Task: estimate the r²SCAN result for monoclinic lithium copper fluoride (Li$_{4}$CuF$_{6}$) (C2/m, No. 12).
Answer: crystallographic density D$_{x}$ 3.28 g/cc, decomposition energy (negative if stable) 52 meV atom⁻¹ and E$_{coh}$ 4.16 eV atom⁻¹

Q: What does r²SCAN give for hexagonal lithium iron cobalt phosphide (LiFe$_{3}$Co$_{3}$P$_{4}$) (P$\bar{6}$m2, No. 187)?
A: The cell volume per atom is 11 A^3/atom.

Q: What does DD-r2SCANH with spin-orbit coupling give for orthorhombic copper gold iodide (CuAuI$_{2}$) (Cmme, No. 67)?
A: The computed E$_{gap}$ is 2.2 eV.

Q: What does r2SCAN+U give for orthorhombic InNbO$_{4}$ (indium niobate) (Pnc2, No. 30)?
A: The crystallographic density D$_{x}$ is 6.19 g/cc and the decomposition energy (negative if stable) is 24 meV atom⁻¹.

Q: What does r²SCAN give for YbOsSi2 (Cmcm)?
A: The crystallographic density D$_{x}$ is 9.80 g/cc, the decomposition energy (negative if stable) is 135 meV atom⁻¹, the E$_{coh}$ is 5.44 eV atom⁻¹ and the density of states at the Fermi level is 0.64 per eV per atom.

Q: What does r2SCAN+rVV10 give for monoclinic K$_{2}$PdF$_{4}$ (potassium tetrafluoropalladate(II)) (C2/m, No. 12)?
A: The crystallographic density D$_{x}$ is 3.72 g/cc, the decomposition energy (negative if stable) is -27 meV atom⁻¹ and the E$_{coh}$ is 3.81 eV atom⁻¹.

Measurements on Si (Fd-3m) find a volume of 20.02 Å³/atom (298 K, diffraction).
Q: What does r²SCAN give for Si (Cmmm) (no spin)?
A: The cell volume per atom is 21 A^3/atom.

Task: estimate the r²SCAN result for rhombohedral intermetallic Ca$_{2}$Ni$_{3}$Al (R$\bar{3}$m, No. 166).
Answer: magnetic moment per atom 0.0 μB per atom

Task: estimate the r²SCAN result for orthorhombic WCl$_{4}$ (tungsten tetrachloride) (Fdd2, No. 43).
Answer: cell volume per atom 25 A^3/atom

Q: What does r²SCAN give for orthorhombic potassium copper iron sulfide (K$_{4}$Cu$_{4}$Fe$_{3}$S$_{8}$) (I222, No. 23)?
A: The crystallographic density D$_{x}$ is 3.59 g/cc, the decomposition energy (negative if stable) is -2 meV atom⁻¹ and the E$_{coh}$ is 3.85 eV atom⁻¹.

Task: estimate the r2SCAN+rVV10 result for LaBiV2O8 (I-4m2).
Answer: cell volume per atom 15 A^3/atom

Task: estimate the r2SCAN+D4 result for monoclinic SbBrO$_{2}$F$_{6}$ (P2/c, No. 13).
Answer: computed smallest direct band-gap energy E$_{g}$,dir 2.58 eV

Task: estimate the r²SCAN result for orthorhombic thorium platinum silicide (ThPt$_{2}$Si) (Pnma, No. 62).
Answer: magnetic moment per atom 0.0 μB per atom

Experimentally, Tm2S3 (cubic) has a band gap of 2.43 eV.
Q: What does HSE06 give for rhombohedral Tm$_{2}$S$_{3}$ (thulium(III) sulfide) (R$\bar{3}$, No. 148) (remark: 4f levels left out)?
A: The computed E$_{gap}$ is 3.2 eV.

Task: estimate the PBE result for 321 MAX phase Nb$_{3}$CAs$_{2}$.
Answer: formation enthalpy -0.7 eV atom⁻¹

Task: estimate the r2SCAN+U result for orthorhombic KNi$_{2}$MnCrF$_{12}$ (Pmm2, No. 25).
Answer: magnetic moment per atom 0.6 μB per atom